First-principles data

Sr2GeSe4 in Ama2
functional: HSE
theoretical least direct gap: 2.75 eV
theoretical band gap with spin-orbit coupling: 2.64 eV
experiment: band gap 2.0 eV (optical)

SnAlAgSe$_{4}$ in I$\bar{4}$, no. 82
functional: HSE
theoretical least direct gap: 2.09 eV